Calculated properties

Q: What does MACE-MPA-0+D3(BJ) (machine-learned potential) give for Y3AlGeO8 (space group Cm)?
A: The heat of formation is -3.01 eV per atom.

Task: estimate the MVS result for MgTlSb (space group P4/nmm).
Answer: hole effective mass m$_{h}$* harmonically averaged over directions 0.251 m_e

Task: estimate the PBEsol result for ordered In$_{0.5}$Al$_{0.5}$N (space group I$\bar{4}$2d) (-1.5% uniaxial deformation along [001]).
Answer: V/N 12.6 Å³/atom

Task: estimate the AM05 result for ordered Hg$_{0.2}$Cd$_{0.8}$Se (space group R3m).
Answer: heat of formation -0.53 eV per atom

Q: What does r2SCAN give for CrAu$_{5}$ (space group Cmmm) ((001)-plane biaxial strain: -2.25%, cell clamped out of plane)?
A: The theoretical E$_{g}$ is 0.00 eV.

Task: estimate the PBEsol result for Mg5S4Se (space group C2/m).
Answer: heat of formation -1.44 eV per atom

Task: estimate the PBEsol result for MgHf$_{3}$N$_{4}$ (space group Pm$\bar{3}$m).
Answer: lowest optical phonon frequency at Γ (imaginary shown as negative) 139.7 cm^-1, dimensionless electron–phonon coupling λ$_{el}$-ph 0.442 and electron mean free path λ (300 K) 9.762 nm

Q: What does r²SCAN+D3(BJ) give for SrCaI4 (space group P2/m) (+1% biaxial strain in the (100) plane) (remark: without LO-TO splitting)?
A: The highest optical phonon frequency at Γ is 189 cm^-1.

Task: estimate the PBEsol result for PdNiAuIn (space group Pmmm) (remark: doubtful).
Answer: average Fermi velocity 4.034 10⁵ m/s

Task: estimate the PBEsol result for NbInSn (space group Cmcm).
Answer: V/N 20.3 Å³/atom

Task: estimate the r2SCAN result for Ag$_{3}$Al (space group P6$_{3}$/mmc).
Answer: unit-cell parameter a 5.755 Å, lattice parameter c 4.643 Å, calculated density 8.743 g/cm^3 and mean nearest-neighbour distance 2.839 Å
When Ag3Al (Mn type (cP20), P4332) is measured, the density is 8.7 g/cm³.

Q: What does optPBE-vdW give for O3-sodium ferrite (remark: not the ground state)?
A: The net spin moment is 1.22 μB per atom.
Measurements on it find a saturation moment per atom of 1.25 μB (in a saturating field, pulsed-field magnetization to 25 T).